IrCo8 (I4/mmm), at 12 GPa | PBEsol | electronic density of states near the Fermi level (within about 0.2 eV) 1.344 states/eV per atom | electron spin polarization in an energy window around EF -33.78 % | highest spin magnetic moment among all atomic sites 1.529 Bohr magnetons
TaHfW2 (Fm-3m, no. 225) | HSEsol | electronic density of states near the Fermi level (within about 0.2 eV) 0.887 states/eV per atom | mean Fermi velocity ⟨vF⟩ 7.031 10⁵ m/s
CoZn8 (P-62m, no. 189) | PBEsol+SOC | electronic density of states near the Fermi level (within about 0.2 eV) 0.389 states/eV per atom | highest spin magnetic moment among all atomic sites 0.379 Bohr magnetons | maximum absolute m_orb over all atomic sites 0.084 Bohr magnetons
TaRhCoZn (F-43m) | r2SCAN | electronic density of states near the Fermi level (within about 0.2 eV) 0.378 states/eV per atom | mean Fermi velocity ⟨vF⟩ 3.473 10⁵ m/s | electron spin polarization in an energy window around EF 89.22 % | highest spin magnetic moment among all atomic sites 1.234 Bohr magnetons
TiIn2AlO6 (R3, no. 146), +1% (0001) biaxial strain | LDA | electronic density of states near the Fermi level (within about 0.2 eV) 0.462 states/eV per atom | electron spin polarization in an energy window around EF 86.95 % | highest spin magnetic moment among all atomic sites 0.633 Bohr magnetons
W3Au (Pm-3n, no. 223), uniaxial [111] strain of +1.6% | HSE06 (remark: doubtful) | electronic density of states near the Fermi level (within about 0.2 eV) 0.600 states/eV per atom
Pt5LiAg2 (I4/mmm), -1.5% biaxial strain in the (001) plane | r2SCAN | electronic density of states near the Fermi level (within about 0.2 eV) 0.582 states/eV per atom | energy relative to the unstrained structure 5.877 meV/atom | avg. in-plane stress (+ = tension) -4.139 GPa
ScTaCoSi2 (C2/m), at 8 GPa | AM05 | electronic density of states near the Fermi level (within about 0.2 eV) 0.651 states/eV per atom
MoTi2SSe5 (P3m1) | rev-vdW-DF2 | electronic density of states near the Fermi level (within about 0.2 eV) 0.351 states/eV per atom
Yb3InC (Pm-3m), -0.5% uniaxial strain along [111] | r2SCAN | electronic density of states near the Fermi level (within about 0.2 eV) 1.388 states/eV per atom | energy relative to the unstrained structure 0.125 meV/atom | σ (uniaxial, tension positive) -0.292 GPa
TiIr (P4/mmm), +1.6% uniaxial strain along [110] | r²SCAN+rVV10 | electronic density of states near the Fermi level (within about 0.2 eV) 0.880 states/eV per atom | mean Fermi velocity ⟨vF⟩ 4.428 10⁵ m/s | energy relative to the unstrained structure 2.287 meV/atom | σ (uniaxial, tension positive) 3.106 GPa
AsTe (Fm-3m, no. 225) | GW (G0W0@PBEsol) | electronic density of states near the Fermi level (within about 0.2 eV) 0.551 states/eV per atom | mean Fermi velocity ⟨vF⟩ 14.28 10⁵ m/s
Ni2Cu (P2/m) | r2SCAN | electronic density of states near the Fermi level (within about 0.2 eV) 0.898 states/eV per atom | electron spin polarization in an energy window around EF -63.52 % | highest spin magnetic moment among all atomic sites 0.677 Bohr magnetons
TiMo4In (F-43m, no. 216) | PBEsol | electronic density of states near the Fermi level (within about 0.2 eV) 0.844 states/eV per atom | Voigt–Reuss–Hill shear modulus 71.97 GPa | modulus of elasticity (Hill average) 192.4 GPa | C11 267.9 GPa | C12 160.5 GPa | C44 87.52 GPa
Sr2TiPt4Ga3 (P-4m2, no. 115) | r2SCAN | electronic density of states near the Fermi level (within about 0.2 eV) 0.680 states/eV per atom
Sr3WSe6 (C2/m, no. 12) | PBEsol | electronic density of states near the Fermi level (within about 0.2 eV) 0.233 states/eV per atom
CoGe2 (C2/m, no. 12), +3% biaxial strain in (001), no Poisson relaxation | r2SCAN | electronic density of states near the Fermi level (within about 0.2 eV) 0.525 states/eV per atom | energy relative to the unstrained structure 24.00 meV/atom | avg. in-plane stress (+ = tension) 8.227 GPa
YInI (P-3m1, no. 164) | LDA | electronic density of states near the Fermi level (within about 0.2 eV) 0.155 states/eV per atom
Heusler Co2FeSi | MGGAC | electronic density of states near the Fermi level (within about 0.2 eV) 0.168 states/eV per atom | mean Fermi velocity ⟨vF⟩ 9.347 10⁵ m/s | electron spin polarization in an energy window around EF 66.56 % | highest spin magnetic moment among all atomic sites 3.128 Bohr magnetons [measured: ordered moment = 2.6 μB (L2_1 full Heusler, for Fe, 300 K, XMCD at L2)]
SbB2NAs2 (Imm2) | MS-B86bl | electronic density of states near the Fermi level (within about 0.2 eV) 0.224 states/eV per atom
hexagonal WC (P-6m2), -2.4% uniaxial strain along [1-100] | r2SCAN | electronic density of states near the Fermi level (within about 0.2 eV) 0.122 states/eV per atom | energy relative to the unstrained structure 11.96 meV/atom | σ (uniaxial, tension positive) -15.84 GPa
CeSc2In3 (P4/mmm, no. 123) | HISS | electronic density of states near the Fermi level (within about 0.2 eV) 0.736 states/eV per atom
TiMoRu2 (P4/mmm), +1.6% biaxial strain in the (100) plane, other dimensions held | AM05 (remark: doubtful: the average over energy may be far from the value at the Fermi level itself, and can even change the other way) | electronic density of states near the Fermi level (within about 0.2 eV) 0.798 states/eV per atom
SrCuMnGe2 (I-4m2, no. 119) | HSEsol | electronic density of states near the Fermi level (within about 0.2 eV) 0.205 states/eV per atom | electron spin polarization in an energy window around EF 34.03 % | highest spin magnetic moment among all atomic sites 4.171 Bohr magnetons
CoCuAl (Imma, no. 74) | LDA | electronic density of states near the Fermi level (within about 0.2 eV) 0.700 states/eV per atom | electron spin polarization in an energy window around EF -43.57 % | highest spin magnetic moment among all atomic sites 0.850 Bohr magnetons
AsAl3N2P2 (P3m1, no. 156) | HSE06 | electronic density of states near the Fermi level (within about 0.2 eV) 0.229 states/eV per atom
ZnGeH6 (R-3, no. 148) | HSE06 | electronic density of states near the Fermi level (within about 0.2 eV) 0.089 states/eV per atom
Ti2PSe2 (R-3m, no. 166) | LDA | electronic density of states near the Fermi level (within about 0.2 eV) 0.424 states/eV per atom
InSbSe4 (C2/m, no. 12) | HSE06 | electronic density of states near the Fermi level (within about 0.2 eV) 0.377 states/eV per atom
In2AlAsSb2 (F222), +1% uniaxial strain along [001] | PBEsol | electronic density of states near the Fermi level (within about 0.2 eV) 0.397 states/eV per atom | energy relative to the unstrained structure 0.675 meV/atom | σ (uniaxial, tension positive) 0.859 GPa
post-perovskite Fe2O3, -2.4% (010) biaxial strain | PBEsol | electronic density of states near the Fermi level (within about 0.2 eV) 0.793 states/eV per atom | electron spin polarization in an energy window around EF -76.47 % | highest spin magnetic moment among all atomic sites 3.685 Bohr magnetons [measured: unstrained Fe2O3 (α, corundum, R-3c): ordered moment = 5 μB (for Fe, approximate, neutron diffraction)]
Zr3NbAl2C2 (P3m1, no. 156) | WC | electronic density of states near the Fermi level (within about 0.2 eV) 0.384 states/eV per atom